## copper (Fm-3m), (110) surface, 7.6 Å film
revPBE results
work function φ: 3.92 eV
measured: work function = 4.45 eV (fcc, (110) face)

## ordered WSi1.5Ge0.5 (Amm2), (010) surface, 6.9 Å film
PW91 results
work function φ: 4.39 eV

## PbSiGe2 (P3m1), (11-20) surface, 4.2 Å film
r2SCAN+SOC results
work function φ: 4.42 eV

## ordered Sn0.5Ge0.5Bi2Se4, substitutional lead impurity at the bismuth site (PbBi) (site 3 of 4) in a sheet, 12.5% Pb
r2SCAN meta-GGA results
remark: doubtful
work function φ: 5.71 eV

## Pd3PtTe4, (10-10) film, about 7 Å thick, with Se for the outermost Te
r2SCAN+D3(BJ)-ATM results
work function φ: 5.34 eV

## alpha-AgF2 (Pbca), sheet, 1 layer
PBE+D3 results
work function φ: 7.13 eV

## B5N2P3 (Imm2), (010) surface, 7.4 Å film
DFT-LDA results
work function φ: 5.73 eV

## NbMnGe4, (100) slab, about 8 Å thick ({001} on the underlying tetragonal axes), with Pb for the outermost Ge
DFT (PBE) results
work function φ: 4.23 eV

## tin(II) oxide, neutral tin vacancy (VSn) in a sheet, 36-atom cell
r2SCAN meta-GGA results
work function φ: 5.44 eV

## indium(II) telluride-II, (001) surface, 18.9 Å film
DFT (PBE) results
work function φ: 4.41 eV

## strontium disilicide, (001) slab, about 8 Å thick, with Ga for the outermost Si
DFT (PBEsol) results
work function φ: 3.17 eV

## marcasite-type ruthenium diantimonide, (010) surface, 10.0 Å film
DFT (PBEsol) results
work function φ: 4.70 eV

## LaMnAs, (100) slab, about 8 Å thick (on the ordered crystal's own axes)
DFT (PBEsol) results
work function φ: 2.72 eV

## CdI2-type FeBr2 (P-3m1), sheet, 1 layer
r2SCAN+rVV10 results
work function φ: 5.23 eV

## CrFe2, (10-10) slab, about 10 Å thick ({211} on the underlying cubic axes)
WC results
work function φ: 4.54 eV

## Ni2CuAl (Pmm2), (110) surface, 6.2 Å film
r2SCAN meta-GGA results
work function φ: 4.88 eV

## vanadium(IV) selenide, substitutional niobium impurity at the vanadium site (Nb_V) in a sheet, under +1.5% of biaxial strain in its plane, 14.3% Nb
DFT (PBEsol) results
remark: not the ground state
work function φ: 5.03 eV

## bct indium metal, (001) surface, 15.7 Å film
vdW-DF-cx results
work function φ: 4.00 eV
measured: In (tetragonal, I4/mmm): work function = 4.12 eV

## ordered PtSSe0.5Te0.5 (P3m1), ultrathin sheet, 2 layers
PBE+D3(BJ) results
remark: doubtful
work function φ: 5.70 eV

## Pd (Fm-3m), (110) surface, 8.2 Å film
DFT-LDA results
work function φ: 5.08 eV
measured: work function = 5.2 eV ((110) face)

## Au2Al, (110) slab, about 9 Å thick, with Zn for the outermost Al
DFT-LDA results
work function φ: 5.16 eV

## Fe3Ni (Cmmm), (010) surface, 5.8 Å film
DFT (PBEsol) results
work function φ: 4.94 eV

## CoNiAs2 (Pnnm), (010) surface, 12.5 Å film
DFT (PBE) results
work function φ: 4.87 eV

## dicalcium stannide (Pnma), (001) surface, 19.2 Å film
r2SCAN meta-GGA results
work function φ: 3.28 eV